First-principles data

monoclinic Zn3Mo2O9 [P2_1/m]
functional: r2SCAN, of the electrons alone, at long wavelengths
refraction index: 1.867
birefringence: 0.052

CaAl2Si2-type BaCd2As2, La replacing Ba (LaBa)
functional: a hydrogen-like model (on r2SCAN's band mass)
remark: a hydrogen-like estimate
donor ionisation energy (EC − ED): 0.00 eV
depth of the defect's deepest level from the nearer band edge: 0.00 eV

trigonal CaMg2P2 [P-3m1]
functional: HSE
calculated VBM–CBM gap: 2.09 eV

tetragonal ordered ZnGe0.5Si0.5P2 [I-4]
functional: HSE
calculated Eg (direct): 2.09 eV
calculated band gap in the presence of spin-orbit coupling: 1.93 eV
crystal density: 3.76 g/cm^3
decomposition energy (negative if stable): 0 meV per atom

A15 V3Pt
functional: r²SCAN
ΔHf: -0.49 eV atom⁻¹

Cu3TaTeSe2S [Cm]
functional: HSE06+D3
volume per atom: 21.9 Å³/atom

hexagonal Sc2MgHf [P-6m2]
functional: r²SCAN
remark: the magnetic order is undecided
magnetization M: 0.00 μB/atom

L12 Cu3Ag
functional: r²SCAN
volume per atom: 12.9 Å³/atom

Mn3SiC [Cmcm], (130) surface
functional: r²SCAN
work function Φ: 4.50 eV

cubic Ca4Os6O19 [I23]
functional: r²SCAN
maximum atomic magnetic moment μ_max: 0.59 Bohr magnetons
μ_0M_s: 0.00 T
lowest energy among non-FM spin configurations, referenced to FM: -20 meV per magnetic atom

half-Heusler MnPtSn
functional: r²SCAN
crystal density: 10.23 g/cm^3
decomposition energy (negative if stable): -18 meV per atom
cohesion energy: 4.59 eV atom⁻¹
DOS(EF): 0.56 per eV per atom

tetragonal BaMoO4
functional: r2SCAN+U
bulk elastic modulus: 63 GPa
experiment: bulk modulus = 56 GPa (scheelite, high-pressure synchrotron powder X-ray diffraction)

AgAl3As2Te2 [P-4m2], (114) surface
functional: r²SCAN
remark: on (114), next to Al and Te
r²SCAN barrier height Eb for dissociative chemisorption of gaseous H2: 0.626 eV
kinetic barrier to dissociation of surface-bound H2 with the r2SCAN meta-GGA: 0.71 eV
r2SCAN transition-state energy for H2 dissociation: 0.63 eV
r2SCAN energy of H2 fragments coadsorbed on neighboring sites: 0.32 eV

orthorhombic Sr5Sn2As6 [Pbam], (100) facet
functional: r²SCAN
surface energy γ: 0.50 J m-2

Ta4FeCu [P4/mcc], (110) surface
functional: r²SCAN
surface energy γ: 2.90 J m-2

orthorhombic Dy2Au3Ga5 [Cmc2_1], (010) facet
functional: r²SCAN
surface energy γ: 0.99 J m-2

hexagonal SrPd2Pt3 [P6/mmm], (11-21) facet
functional: GGA-PBEsol
surface energy γ: 1.64 J m-2

tetragonal ordered Ge0.5Si0.5O2 [I-4]
functional: r²SCAN
remark: with most of the surface rearranged
Wulff shape elongation: 1.344
equilibrium morphology flatness: 1
⟨γ⟩_Wulff: 1.35 J m-2
formation energy E_f of 5 nm NPs: -2.201 eV atom⁻¹

tetragonal ordered Ba0.125Sr0.875CuF4 [I422]
functional: r2SCAN+U
remark: the magnetic order is undecided
magnetization M: 0.00 μB/atom

tetragonal Ag2CdSiSe4 [I-42m]
functional: r2SCAN+rVV10
bulk elastic modulus: 58 GPa

tetragonal ordered Hg0.5Cd0.5Te [I-42d]
functional: the study of doping limits (r2SCAN, against HSE06's band edges)
E_CBM − E_pin for n-type doping: -0.44 eV
p-type doping limit relative to the valence band maximum: -0.25 eV

wurtz-stannite AgCd2GaS4
functional: r²SCAN
ΔHf: -0.72 eV atom⁻¹

rhombohedral La6WO12 [R-3]
functional: HSE
calculated VBM–CBM gap: 4.59 eV

monoclinic Zr2Cu [C2/m], (20-3) facet
functional: r²SCAN
surface energy γ: 1.84 J m-2

orthorhombic BaYFe2O5 [Pmma], (101) facet
functional: r²SCAN
surface energy γ: 0.90 J m-2

orthorhombic CaSiN2 [Pbca], B replacing Si (BSi)
functional: r2SCAN, against HSE06's band edges
donor ionisation energy (EC − ED): 3.59 eV
depth of the defect's deepest level from the nearer band edge: 1.16 eV
acceptor level above the VBM: 1.16 eV
classical capture barrier height in the configuration coordinate diagram: 1.83 eV
acceptor-related photoluminescence band maximum ħω_max: 2.67 eV

tetragonal Sc3Mg3In2 [P4/mmm], spin-unpolarized
functional: r2SCAN+rVV10
volume per atom: 22.4 Å³/atom

hexagonal BaPd3Cu2 [P6/mmm]
functional: r²SCAN
elastic shear modulus: 45 GPa
E: 117 GPa

BaGd2MgO5 [P4/mbm]
functional: HSE
calculated VBM–CBM gap: 3.99 eV

hexagonal Sr3Ca2Bi3 [P6_3/mcm]
functional: r2SCAN+rVV10
elastic shear modulus: 24 GPa
E: 58 GPa

rhombohedral CsSmSe2 [R-3m], As replacing Se (AsSe)
functional: the study of a defect (r2SCAN+rVV10, against HSE06's band edges, with one trapped carrier's self-interaction removed)
ΔEf of the defect at midgap under optimal growth conditions for its formation: 1.09 eV

tetragonal Li2CeMnO4 [I-4m2], neutral Mn vacancy (VMn)
functional: r2SCAN+U
change in total supercell magnetisation on introducing a vacancy: 3 Bohr magnetons